Simulation summary

| Formula | Symmetry | System | Theory | Volume [Å³ per atom] | lab value |
|---|---|---|---|---|---|
| NbMo3 | P4/mmm | - | PET-OMAD-S (machine-learned potential) | 15.8 | - |
| InGaAl2N4 | P2221 | 2 + 2 superlattice | PET-MAD-S 1.6 (machine-learned potential) | 11.8 | - |
| ordered Al$_{0.5}$Ga$_{0.5}$Sb | P3m1, #156 | 1:1 superlattice | r2SCAN meta-GGA | 29.2 | - |
| ordered Hf$_{0.5}$Ti$_{0.5}$Ge | Amm2, #38 | - | PET-MAD-S 1.6 (machine-learned potential) | 17.1 | - |
| 2H-CuScO$_2$ | - | - | LDA+U | 12.1 | volume 12.79 Å³/atom (250 K, diffraction) |
| ZnHgHf$_2$O$_6$ | R$\bar{3}$, #148 | 2:2 superlattice | MACE-MPA-0 (machine-learned potential) | 12.7 | - |
| Ga$_3$P$_2$As | Cm, #8 | - | DFT (PBEsol) | 20.9 | - |
| ordered Al$_{0.5}$Ga$_{0.5}$P | P$\bar{4}$m2, #115 | 4:4 superlattice | PET-MAD-S 1.6 (machine-learned potential) | 20.4 | - |
| Ru4Zn2SnGe | P4/mmm | 3 + 3 superlattice | DFT (PBEsol) | 14.0 | - |
| SnGeSeS | Cm, #8 | 2:2 superlattice | PET-OMAD-S (machine-learned potential) | 23.4 | - |
| AgIr | P4/mmm, #123 | 3:3 superlattice | DFT (PBE) | 16.0 | - |
| ordered MgTe$_{0.5}$Se$_{0.5}$ | P4/nmm, #129 | 4:4 superlattice | SevenNet-l3i5 (machine-learned potential) | 23.9 | - |